With r2SCAN+U, we obtain for LiVSiO₅ (Cmme) a volume of 11.1 Å³ per atom.
Calculations on AlCr2SeCl7 (Cm) with r2SCAN+rVV10 yield a volume of 22.1 Å³ per atom.
Calculations on Sc₄Rh₇P₆ (Im3̄m) with PBE yield a volume of 14.9 Å³ per atom.
Calculations on Co(OH)2 (C2/m) with r2SCAN+rVV10 yield a volume of 8.9 Å³ per atom.
Measurements on Fe2V4O13 (P21/c) find a volume of 14.66 Å³/atom (diffraction). Calculations on Fe2V4O13 (P4/m) with r2SCAN yield a volume of 21.2 Å³ per atom.
In experiments on CsCl (Pm-3m), the volume is 35.04 Å³/atom (diffraction). With PBE, we obtain for caesium chloride (F4̄3m) a volume of 59.8 Å³ per atom.
Calculations on LiHgMoO₄ (P1̄) with r2SCAN yield a volume of 16.0 Å³ per atom.
Calculations on Tb₂NiSb₄ (P4̄m2) with r2SCAN yield a volume of 25.0 Å³ per atom.
Calculations on Pd₃Pb₂S₂ (Cmmm) with PBE yield a volume of 22.2 Å³ per atom.
With r2SCAN, we obtain for NaIrIn4 (Fmmm) (no spin) a volume of 23.7 Å³ per atom.
Calculations on lutetium oxide chloride (Pmmn) with r2SCAN yield a volume of 21.6 Å³ per atom.
Calculations on Zr2SnGeTe2 (I4/mmm) with r2SCAN yield a volume of 23.3 Å³ per atom.